| compound | space group | case | measured | functional | remark | result |
|---|---|---|---|---|---|---|
| Fe2Ni | No. 164 | +2% (0001) biaxial strain | - | LDA | - | net magnetization 1.95 Bohr magnetons per atom |
| Ni3Cu3Sn2 | Pm | -1% uniaxial strain along [100] | - | r²SCAN | - | longest Cu–neighbour distance in the first coordination sphere 2.806 Å; average Poisson strain 0.371 % |
| ordered Co2Hf0.5Zr0.5Si2 | No. 12 | uniaxially strained by +1.5% along [001] | - | PET-OMat-S (machine-learned potential) | - | average volume per atom 13.5 Å^3/atom |
| cubic CsF3Mn | No. 221 | - | - | PBEsol | not the ground state; doubtful | average volume per atom 16.1 Å^3/atom |
| trigonal Se | P3221 | +2.4% biaxial strain in the (11-20) plane | - | r²SCAN+rVV10 | - | strain-induced change in total energy 5.253 meV/atom; average in-plane stress (tensile positive) 1.347 GPa |
| MnPtSn | P42/mmc | - | MnPtSn (F-43m): volume 20.47 Å³/atom (diffraction) | r²SCAN | - | average volume per atom 20.3 Å^3/atom |
| Ga2N3Sc | No. 156 | - | - | HSE03 | - | calculated band-gap energy 3.37 eV |
| InAlPAs | Pmm2 | -4.5% biaxial strain in the (001) plane | - | PBEsol | - | softest optical mode frequency at q = 0 (negative if unstable) 68.04 1/cm |
| Y5Co5Ga | Cmcm | - | a = 4.123, b = 10.289, c = 20.539 Å (diffraction, on the paper's own axes) | PBE | - | length of lattice vector a 4.057 Å; unit-cell edge length b 10.17 Å; unit-cell edge length c 20.50 Å |
| tiemannite (HgSe) | - | +2.4% (001) biaxial strain | unstrained HgSe (F-43m): volume 27.98 Å³/atom (diffraction) | PBEsol+D3 | - | average volume per atom 28.2 Å^3/atom |
| Pb3S5SeSn3 | No. 8 | -1.5% (001) biaxial strain | - | PBEsol | - | average volume per atom 24.8 Å^3/atom |
| Sn2Ge3Si3 | P3m1 | - | - | LDA | - | formation energy 0.10 eV atom⁻¹ |
| CrLi2Te2 | No. 115 | - | - | rSCAN | - | near-Fermi-level density of states (DOS, window half-width ≈ 0.2 eV) 0.374 states/eV per atom; spin polarisation near the Fermi level 100 %; maximum site-projected spin moment 3.878 Bohr magnetons |
| Sn2S3Se | Cm | - | - | PBE+D3(BJ) | - | length of lattice vector a 13.38 Å; unit-cell edge length b 3.716 Å; unit-cell edge length c 6.422 Å; crystallographic density Dx 4.888 g/cc; mean nearest-neighbour (NN) spacing 2.606 Å; conventional-cell β 118.6 ° |
| CoCuH4O4 | No. 2 | uniaxially strained by +1.6% along [100] | - | LDA | - | net magnetization 0.30 Bohr magnetons per atom |
| ordered W0.5Mo0.5SSe | - | ultrathin sheet, strained +0.75% along both in-plane axes | - | HSE06@PBE | - | calculated band-gap energy 2.06 eV |
| FeO6Sr2Ti | No. 225 | uniaxially strained by +1.5% along [110] | - | PBEsol | doubtful | near-Fermi-level density of states (DOS, window half-width ≈ 0.2 eV) 0.325 states/eV per atom; spin polarisation near the Fermi level -98.19 %; maximum site-projected spin moment 1.560 Bohr magnetons; strain-induced change in total energy 2.182 meV/atom; uniaxial stress σ (positive in tension) 4.263 GPa |
| ordered ZnS0.4Se0.6 | No. 119 | +1.5% (100) biaxial strain, out-of-plane dimension fixed | - | PBE | - | harmonic mean of the directional hole effective masses 0.264 mₑ; strain-induced change in total energy 4.002 meV/atom; average in-plane stress (tensile positive) 2.060 GPa |
| Nb2O5 | No. 59 | - | - | BLYP | - | harmonic mean of the directional hole effective masses 2.232 mₑ |
| MoSe4Sn | No. 164 | - | - | LDA | - | near-Fermi-level density of states (DOS, window half-width ≈ 0.4 eV) 0.296 states/eV per atom |
| BiCu3InPd | No. 187 | - | - | BLYP | - | near-Fermi-level density of states (DOS, window half-width ≈ 0.2 eV) 0.318 states/eV per atom |
| TaW3 | No. 223 | -2% (110) biaxial strain | - | PBEsol | - | crystallographic density Dx 18.85 g/cc; mean nearest-neighbour (NN) spacing 2.594 Å; shortest W–neighbor distance in the first coordination shell 2.492 Å; longest W–neighbour distance in the first coordination sphere 3.153 Å; εzz (z normal to the (110) plane) 2.132 % |
| ordered Cs0.5Rb0.5MgF3 | No. 187 | - | - | LDA | - | average volume per atom 15.9 Å^3/atom |
| FeMn2Pt | No. 47 | fixed FePd2Pt cell | - | PBE | - | net magnetization 2.41 Bohr magnetons per atom |
| HO3Ta | No. 148 | - | HO3Ta (phase not stated): optical gap 4.7 eV (powder, described as N-doped, UV-vis diffuse reflectance) | PBEsol | - | calculated band-gap energy 2.72 eV |
| HfMoWTiO8 | Pmmm | - | - | revPBE | - | spin polarisation near the Fermi level 38.49 %; maximum site-projected spin moment 1.432 Bohr magnetons |
| thortveitite-type Ge2In2O7 | No. 12 | - | - | PBEsol | - | shortest O–neighbor distance in the first coordination shell 1.733 Å; longest O–neighbour distance in the first coordination sphere 1.767 Å |
| FeW | No. 65 | - | - | LDA | - | net magnetization 0.00 Bohr magnetons per atom |
| CaF2-type CoSi2 | - | P = 4 GPa | CoSi2 (CaF2 type, Fm-3m) at ambient pressure: melting point 1326 °C | r²SCAN | - | near-Fermi-level density of states (DOS, window half-width ≈ 0.2 eV) 0.314 states/eV per atom; ⟨vF⟩ 7.981 10⁵ m/s; melting temperature Tm 1995 K |
| AsNb | No. 109 | -2% (001) biaxial strain | - | PBEsol | - | softest optical mode frequency at q = 0 (negative if unstable) 150.7 1/cm |
| Mn2Ni3Pt3 | No. 47 | - | - | MACE-MPA-0 (machine-learned potential) | without LO-TO splitting | highest Γ-point phonon frequency 236 1/cm |
| Al2O4Pb | No. 9 | fixed PbGa2O4 cell | - | PBEsol | - | CBM effective mass 0.91 mₑ |